Simulation summary

With PBEsol, we obtain for Ag₈Al (space group I4/mmm) an average volume per atom of 16.5 Å³ per atom.
With PBEsol+U+SOC, we obtain for UCu2As2 (space group P-3m1) an electronic density of states near the Fermi level (within about 0.2 eV) of 0.923 states/eV per atom, a maximum local spin moment of 1.708 Bohr magnetons and a maximum absolute site-resolved orbital moment m_orb of 2.302 Bohr magnetons.
Calculations on TiSi3O8 (space group P2/m) (+0.5% biaxial strain in the (001) plane) with optB86b-vdW (remark: doubtful) yield an electron band mass of 1.14 m_0.
Calculations on Ta₆Pd₇ (space group R3̄m) (cell parameters taken from Ta₆Ni₇) with N12 yield an electronic density of states near the Fermi level (within about 0.4 eV) of 0.805 states/eV per atom.
Calculations on ordered Mg₀.₂₅Cd₀.₇₅S (space group R3m) with HSE12 yield a calculated energy gap of 2.79 eV.
Calculations on Ta₅MoSi₄ (space group P4/m) with PBEsol yield an electronic density of states near the Fermi level (within about 0.2 eV) of 0.578 states/eV per atom.
Calculations on Co₅In₂Ni (space group R3m) ((101̄0) in-plane biaxial strain of -1%) with r2SCAN yield an electronic density of states near the Fermi level (within about 0.2 eV) of 0.757 states/eV per atom, a spin polarisation near the Fermi level of -56.01 %, a maximum local spin moment of 2.141 Bohr magnetons, a ΔE vs. the undeformed cell of 0.489 meV per atom and an average of the two in-plane principal stresses (tension taken as positive) of -1.045 GPa.
With MS2, we obtain for NiPt (space group Amm2) (-0.5% uniaxial strain along [001]) an electronic density of states near the Fermi level (within about 0.2 eV) of 0.627 states/eV per atom, a spin polarisation near the Fermi level of -43.24 % and a maximum local spin moment of 1.110 Bohr magnetons. Experimentally, unstrained Ni0.5Pt0.5 (alloy, Fm-3m) has an ordered moment of 0.28 μB (for Ni, magnetic diffuse neutron scattering).